{"compound": "hafnium titanium aluminum nitride Hf2Ti2AlN3", "space_group": "P-3m1, No. 164", "system": "at 4 GPa", "method": "PBEsol", "cell parameter a [Å]": 3.055, "cell parameter along the c axis [Å]": 23.82, "mass per unit volume [g cm⁻³]": 8.996, "average nearest-neighbour interatomic distance [Å]": 2.225, "min. Ti–1NN distance [Å]": 2.071, "maximum distance from Ti to its first-shell neighbors [Å]": 2.141}
{"compound": "Co-Pd compound Co3Pd", "space_group": "Imm2, No. 44", "system": "spins alternating (100) planes", "method": "PBE", "cell volume per atom [Å3/atom]": 12.2}
{"compound": "AgBSi", "space_group": "P63/mmc, No. 194", "system": "at 2.5 GPa", "method": "r2SCAN", "DOS near EF (about ±0.2 eV) [states/eV per atom]": 0.139}
{"compound": "β-BeO", "system": "+1% biaxial strain in the (001) plane", "measured": "unstrained BeO (P42/mnm): volume = 6.97 Å³/atom (diffraction)", "method": "Tersoff (force field)", "cell volume per atom [Å3/atom]": 8.1}
{"compound": "manganese titanium oxide Mn2TiO4", "space_group": "Fd-3m, No. 227", "system": "at 10 GPa", "measured": "Mn2TiO4 (inverse spinel, Fd-3m) at ambient pressure: saturation moment per atom = 0.071 μB (0 K)", "method": "PBEsol", "magnetic moment [Bohr magnetons per atom]": 1.41}
{"compound": "SnHf2GeO8", "space_group": "Cm, No. 8", "method": "PBE0", "computed Eg^dir [eV]": 5.235}
{"compound": "Al-Cu compound AlCu", "space_group": "P4/mmm, No. 123", "measured": "AlCu (η, C2/m): density = 5.31 g/cm³", "method": "PBEsol", "cell parameter a [Å]": 2.793, "cell parameter along the c axis [Å]": 3.353, "mass per unit volume [g cm⁻³]": 5.748, "average nearest-neighbour interatomic distance [Å]": 2.590, "min. Al–1NN distance [Å]": 2.590, "maximum distance from Al to its first-shell neighbors [Å]": 2.793}
{"compound": "Cd2TeSe", "space_group": "P-4m2, No. 115", "system": "-4.5% biaxial strain in the (001) plane", "method": "bond-order (force field)", "cell volume per atom [Å3/atom]": 29.4}
{"compound": "Ti2Si3C5", "space_group": "P3m1", "system": "+0.5% uniaxial strain along [0001]", "method": "LDA", "cell volume per atom [Å3/atom]": 11.1}
{"compound": "W-Mo-Rh-Co compound WMoRhCo", "space_group": "Pmmm, No. 47", "system": "at 7.5 GPa", "method": "WC", "computed bandgap [eV]": 0.00}
{"compound": "alpha-HgS", "system": "-3% biaxial strain in the (0001) plane, other dimensions held", "measured": "unstrained HgS (α (cinnabar, hexagonal), P3121): band gap = 2.0 eV", "method": "HSE06", "computed Eg^dir [eV]": 1.746}
{"compound": "PI3", "space_group": "R-3, No. 148", "measured": "PI3 (P63): static permittivity = 3.66 (293 K)", "method": "PBE+D3(BJ)", "total (electronic + ionic) dielectric constant": 10.3}
{"compound": "chromium oxide Cr2O3", "space_group": "R-3c, No. 167", "system": "+1% biaxial strain in the (0001) plane", "measured": "unstrained Cr2O3 (R-3c): ordered moment = 2.48 μB (for Cr, spherical neutron polarimetry)", "method": "LAK", "highest spin magnetic moment among all atomic sites [μ_B]": 2.779}
{"compound": "δ-NbN", "measured": "volume = 10.52 Å³/atom (diffraction)", "method": "LDA", "remark": "doubtful: the cell's symmetry or starting geometry may have kept it from a lower structure", "cell volume per atom [Å3/atom]": 10.4}
{"compound": "CdSnO2", "space_group": "P4mm", "method": "rev-vdW-DF2", "cell volume per atom [Å3/atom]": 17.4}
{"compound": "Ti-Ta-Ru compound TiTaRu2", "space_group": "Fm-3m, No. 225", "system": "at 12 GPa", "method": "LDA", "remark": "doubtful", "DOS near EF (about ±0.2 eV) [states/eV per atom]": 0.742}
{"compound": "LaLuAl2O6", "space_group": "P4/mmm", "method": "HSE06@PBE", "computed bandgap [eV]": 4.90}
{"compound": "SnPbSeTe", "space_group": "R3m, No. 160", "system": "-2.4% biaxial strain in the (0001) plane", "method": "PBEsol", "cell volume per atom [Å3/atom]": 29.0}
{"compound": "copper rhodium oxide CuRh2O4", "space_group": "Fd-3m, No. 227", "system": "-0.75% uniaxial strain along [110]", "method": "PBEsol", "magnetic moment [Bohr magnetons per atom]": 0.11}
{"compound": "Mo2Ti4CN", "space_group": "P-3m1, No. 164", "method": "PBEsol", "remark": "doubtful: it includes the strain energy of another functional's geometry", "ΔEf [eV atom⁻¹]": -0.65}
{"compound": "Pb4SnSeTe4", "space_group": "R3m", "method": "PBEsol", "cell parameter a [Å]": 4.484, "cell parameter along the c axis [Å]": 54.93, "mass per unit volume [g cm⁻³]": 8.004, "average nearest-neighbour interatomic distance [Å]": 3.152}
{"compound": "manganese tin titanium oxide Mn2SnTiO6", "space_group": "R3, No. 146", "method": "PBE", "hole conductivity effective mass (directional harmonic mean) [m0]": 1.523, "highest spin magnetic moment among all atomic sites [μ_B]": 4.288}
{"compound": "MoTiSe2Te2", "space_group": "P3m1, No. 156", "method": "r2SCAN+D3(BJ)", "cell volume per atom [Å3/atom]": 23.8}
{"compound": "iron antimonide FeSb2", "space_group": "Pnnm, No. 58", "system": "-2.25% biaxial strain in the (010) plane", "measured": "unstrained FeSb2 (Pnnm): volume = 20.32 Å³/atom (diffraction)", "method": "MACE-MPA-0 (machine-learned potential)", "cell volume per atom [Å3/atom]": 19.5}